With r2SCAN meta-GGA, we obtain for cubic MgPb2TeO6 (-0.75% (001) biaxial strain) a strain energy per atom of 1.095 meV/atom and an avg. in-plane stress (+ = tension) of -1.868 GPa.
Measurements on TiO2 (anatase, I41/amd) at ambient pressure find a smallest direct gap of 3.98 eV (experiment quoted from earlier work). With B3LYP, we obtain for TiO2-II [Pbcn] (at 6 GPa) a calculated direct band gap of 4.587 eV.